First-principles data

Al3AsS3 (space group Cmc2_1, no. 36) by r2SCAN+rVV10 -> K_0 50 GPa
RhPd3SnTe (space group Pmn21) by r2SCAN+rVV10 -> K_0 130 GPa
Ti3WSiB7 (space group Cmcm, no. 63) by DFT-PBEsol -> K_0 272 GPa
In3Al3SiS8 (space group C2, no. 5) by r2SCAN+rVV10 -> K_0 27 GPa
CsRb3V4F12 (space group P6_3/mmc, no. 194) by r2SCAN+U -> K_0 62 GPa
Zr3Ta3N (space group Fd-3m, no. 227) by DFT-r2SCAN -> K_0 160 GPa
HfTiO4 (hafnium titanate) (space group P2/c, no. 13) by r2SCAN+U -> K_0 176 GPa; vs lab value: HfTiO4 (columbite-type (alpha-PbO2), disordered cations, Pbcn): bulk modulus 147 GPa (ceramic, 300 K, high-pressure x-ray diffraction)
Zn3AsTe2 (space group Cc, no. 9) by DFT-r2SCAN -> K_0 53 GPa
IrCu3 (space group Pnma, no. 62) by DFT-r2SCAN -> K_0 203 GPa
CsSc4Zr3N8 (space group R-3m) by DFT-r2SCAN -> K_0 176 GPa
Ga2O3 (gallium oxide) (space group Pnma, no. 62) by DFT-PBEsol -> K_0 171 GPa; vs lab value: Ga2O3 (β, C2/m): bulk modulus 202 GPa
Cu2Cd5InS8 (space group Pm, no. 6) by DFT-r2SCAN -> K_0 63 GPa